{"compound": "Mo2SSe2Te", "space_group": "P3m1", "method": "DFT-PBE", "calculated energy gap [eV]": 0.34}
{"compound": "ordered Mg0.5Zn0.5O", "space_group": "P3m1", "system": "-1.5% strain along the [1-100] axis, no transverse cell relaxation", "method": "DFT-PBE", "calculated energy gap [eV]": 1.72, "expt.": "Mg0.5Zn0.5O (alloy): band gap = 4.5 eV (film)"}
{"compound": "γ′-TiCo3", "method": "DFT-r2SCAN", "remark": "doubtful", "calculated energy gap [eV]": 0.00}
{"compound": "Ti3Ni3GeSi2", "space_group": "P-62m", "system": "under an applied pressure of 12 GPa", "method": "DFT (LDA)", "calculated energy gap [eV]": 0.00}
{"compound": "Ba3Sn2", "space_group": "P4_32_12", "method": "DFT (LDA)", "remark": "doubtful: the k-points may have missed a band edge, or a crossing of bands", "calculated energy gap [eV]": 0.50}
{"compound": "SnF2", "space_group": "P42/mnm", "method": "DFT-PBE", "calculated energy gap [eV]": 2.69}
{"compound": "ordered Mg0.5Cd0.5F2", "space_group": "Cmmm", "method": "GW (G0W0 from PBE)", "calculated energy gap [eV]": 7.64}
{"compound": "MgHf2Zr", "space_group": "Pmm2", "method": "r2SCAN+rVV10", "calculated energy gap [eV]": 0.00}
{"compound": "TaPbS2", "space_group": "P6_3/mmc", "method": "DFT-HSE06", "calculated energy gap [eV]": 0.00, "expt.": "band gap = 0 eV (a metal, no gap)"}
{"compound": "rutile hafnium dioxide", "system": "(001) biaxial strain, ε = +1.5%", "method": "HSE06@PBE", "calculated energy gap [eV]": 5.60, "expt.": "unstrained HfO2 (phase not stated): band gap = 5.68 eV (approximate value)"}
{"compound": "orthorhombic barium fluoride", "method": "PBE0@PBE", "calculated energy gap [eV]": 9.81, "expt.": "BaF2 (cubic fluorite, Fm-3m): band gap = 11.0 eV"}
{"compound": "Zr2TiMoSi8", "space_group": "P2", "method": "DFT-PBE", "calculated energy gap [eV]": 0.00}